Calculated properties

| formula | symmetry | case | method | result | experimental value |
|---|---|---|---|---|---|
| hexagonal Laves phase ScFe$_{2}$ | - | +1% biaxial strain in the (0001) plane | DFT (PBEsol) | unit-cell parameter a 4.887 Å; c lattice constant 7.892 Å; density ρ 6.373 g cm⁻³; mean nearest-neighbor separation 2.561 Å; shortest bond length from Sc to its first coordination sphere 2.833 Å; longest center-to-vertex distance in the Sc coordination polyhedron 2.988 Å | ScFe2 (P63/mmc): a = 4.954, c = 8.104 Å (powder, energy-dispersive XRD at zero pressure) |
| ScCuOSe | Pmm2 | - | DFT (PBE) | Hill shear modulus 42.92 GPa; E$_{VRH}$ 109.9 GPa; polycrystalline Poisson's ratio ν (Hill average) 0.280; speed of sound (longitudinal, polycrystalline) 5.229 km/s; isotropic aggregate V$_{S}$ 2.889 km/s | - |
| hafnium zirconate | P4/mmm | - | revTPSS | computed band gap 3.46 eV | - |
| HfMo$_{2}$SnS$_{8}$ | C2/m | - | DFT (PBE) | average distance from the Mo site to its 6 nearest neighbors 2.435 Å | - |
| NdZn$_{2}$Si$_{2}$ | I4/mmm | - | PET-OMat-S (machine-learned potential) | formation enthalpy -0.38 eV/atom | - |
| GdPt$_{2}$AgZn$_{2}$ | Imm2 | +1.2% biaxial strain in the (001) plane | PET-OMat-S (machine-learned potential) | strain energy E$_{s}$ 2.722 meV/atom; mean in-plane normal stress in the tension-positive convention 1.893 GPa | - |
| L12 Ag$_{3}$In | - | - | DFT (PBE) | average v$_{F}$ 11.80 10⁵ m/s; Hill shear modulus 20.60 GPa; E$_{VRH}$ 56.86 GPa; second-order elastic constant C$_{11}$ 91.59 GPa; second-order elastic constant C$_{12}$ 73.09 GPa; second-order elastic constant C$_{44}$ 34.90 GPa | Ag3In (alloy, P63/mmc): Young's modulus 82.3 GPa (303 K, nanoindentation) |
| Mg2CdHgTe4 | Cm | - | DFT (PBE) | shortest bond length from Hg to its first coordination sphere 2.875 Å; longest center-to-vertex distance in the Hg coordination polyhedron 2.887 Å | - |
| KVS$_{2}$ | R3m | on the lattice of KVSe2 | DFT (PBE) | density of states N(E) averaged over approximately E$_{F}$ ± 0.2 eV 1.036 states/eV per atom; average v$_{F}$ 0.915 10⁵ m/s; DOS spin polarization near E$_{F}$ 100 %; highest spin moment of any atom 1.927 Bohr magnetons | - |
| ScAlN$_{2}$ | P3m1 | at 8 GPa | DFT (PBE) | lowest zone-center optical phonon frequency (negative if imaginary) 206.5 1/cm; average electronic part of the relative permittivity 5.854 | - |
| HfZr$_{2}$N$_{3}$ | P$\bar{3}$m1 | - | TPSS | volume 11.9 Å^3/atom | - |
| layered perovskite Sr2RuO4 | I4/mmm | +1% uniaxial strain along [100] | DFT (PBE) | density of states N(E) averaged over approximately E$_{F}$ ± 0.2 eV 0.496 states/eV per atom; DOS spin polarization near E$_{F}$ 10.26 %; highest spin moment of any atom 0.277 Bohr magnetons; strain energy E$_{s}$ 0.702 meV/atom; uniaxial stress (tension positive) 1.538 GPa | - |